{"formula": "ordered Sn1.5GeSi0.5N4", "sg": "Pm", "case": "under biaxial strain of +2% in the (001) plane", "xc": "r2SCAN meta-GGA", "strain energy Es [meV/atom]": 8.158, "mean biaxial stress (tension positive) [GPa]": 4.790}
{"formula": "LiLu2Pt", "sg": "Fm-3m", "case": "-0.8% uniaxial strain along [001]", "xc": "DFT (PBEsol)", "ρ [g/cm³]": 11.73, "⟨dNN⟩ [Å]": 2.939, "shortest bond length from Pt to its first coordination sphere [Å]": 2.939, "maximum first-shell Pt–neighbour separation r_max [Å]": 2.939, "average lateral strain [%]": 0.243}
{"formula": "Bi2CdS4", "sg": "I-42d", "xc": "HSE03", "calculated minimum direct energy gap [eV]": 1.740}
{"formula": "PbZr3C2Ge2", "sg": "Cmm2", "xc": "r2SCAN meta-GGA", "electronic DOS in a window of about ±0.2 eV centered on the Fermi energy [states/eV per atom]": 0.513}
{"formula": "ordered Mg0.25Zn0.75S0.75Te0.25", "sg": "P3m1", "xc": "HSE06 hybrid DFT", "calculated band-gap energy [eV]": 1.4}
{"formula": "lithium magnesium tantalum oxide (Li2MgTa2O7)", "sg": "I4/mmm", "xc": "MACE-MPA-0+D3(BJ) (machine-learned potential)", "remark": "without LO-TO splitting", "maximum zone-center phonon frequency (no LO-TO splitting) [1/cm]": 858}
{"formula": "ordered Ge0.75Sn0.25", "sg": "P-4m2", "xc": "revPBE", "electronic DOS in a window of about ±0.2 eV centered on the Fermi energy [states/eV per atom]": 0.059}
{"formula": "Li2CoGeO4", "sg": "P2/m", "case": "-1% uniaxial strain along [010]", "xc": "DFT (PBE)", "atomic volume [A^3/atom]": 9}
{"formula": "Y4AsO4Cl", "sg": "P2/m", "case": "+1% [010] uniaxial strain", "xc": "DFT (PBE)", "strain energy Es [meV/atom]": 0.680, "longitudinal stress in uniaxial tension (+) or compression (−) [GPa]": 1.319}
{"formula": "lead tin zirconium oxide (Pb2SnZr3O9)", "sg": "P-3m1", "xc": "MACE-MPA-0 (machine-learned potential)", "atomic volume [A^3/atom]": 15}
{"formula": "SiC", "sg": "P3m1", "xc": "HSE06@PBE", "calculated minimum direct energy gap [eV]": 3.308, "experiment": "SiC (cubic, F-43m): smallest direct gap = 6.0 eV (300 K)"}
{"formula": "Mg3Zn2S5", "sg": "I4/mmm", "xc": "DFT (PBEsol)", "ρ [g/cm³]": 3.606, "⟨dNN⟩ [Å]": 2.542, "a-axis lattice constant [Å]": 3.619, "unit cell dimension c [Å]": 25.59, "average S-site bond length (6 nearest neighbors) [Å]": 2.559}
{"formula": "Mg3SSeTe", "sg": "P3m1", "xc": "PW91", "lowest optical phonon frequency at Γ (imaginary shown as negative) [1/cm]": 68.12}
{"formula": "beta-InSe", "case": "under biaxial strain of +0.8% in the (0001) plane", "xc": "GW (G0W0 from PBE)", "calculated minimum direct energy gap [eV]": 0.760, "experiment": "unstrained InSe (P63/mmc): band gap = 1.28 eV"}
{"formula": "Mg3Cr4O6F6", "sg": "I-43m", "xc": "PBE+U", "atomic volume [A^3/atom]": 14}
{"formula": "scandium gallium aluminum selenide (ScGa2AlSe6)", "sg": "R3", "xc": "DFT (PBE)", "direction-averaged hole mass mh (harmonic mean) [m₀]": 0.824}
{"formula": "palladium platinum silicide (PdPtSi)", "sg": "P-62m", "xc": "vdW-DF", "electronic DOS in a window of about ±0.2 eV centered on the Fermi energy [states/eV per atom]": 0.173}
{"formula": "LiRh intermetallic", "sg": "P-6m2", "xc": "DFT (PBEsol)", "lowest optical phonon frequency at Γ (imaginary shown as negative) [1/cm]": 181.2}
{"formula": "ordered Ge0.1Si0.9", "sg": "I-4m2", "xc": "DFT (PBEsol)", "atomic volume [A^3/atom]": 20}
{"formula": "GeSc2S2Te2", "sg": "Imm2", "xc": "PET-OMat-S (machine-learned potential)", "lowest optical phonon frequency at Γ (imaginary shown as negative) [1/cm]": -116.7}
{"formula": "fluorite HfO2", "xc": "DFT (PBEsol)", "ρ [g/cm³]": 10.93, "⟨dNN⟩ [Å]": 2.182, "a-axis lattice constant [Å]": 5.039, "shortest distance between hafnium and a neighbouring atom [Å]": 2.182, "experiment": "density = 10.43 g/cm³ (cubic), a = 5.115 Å (fluorite)"}
{"formula": "LuNi5", "sg": "P6/mmm", "case": "-2.4% biaxial strain in the (11-20) plane", "xc": "WC", "net magnetization [μB/atom]": 0.2}
{"formula": "titanium niobium vanadium silicide (TiNbVSi6)", "sg": "P2", "xc": "SevenNet-l3i5 (machine-learned potential)", "lowest optical phonon frequency at Γ (imaginary shown as negative) [1/cm]": 108.1}
{"formula": "hafnium tin sulfide (HfSn3S8)", "case": "two-dimensional structure", "xc": "DFT (PBE)", "electron affinity [eV]": 5.9}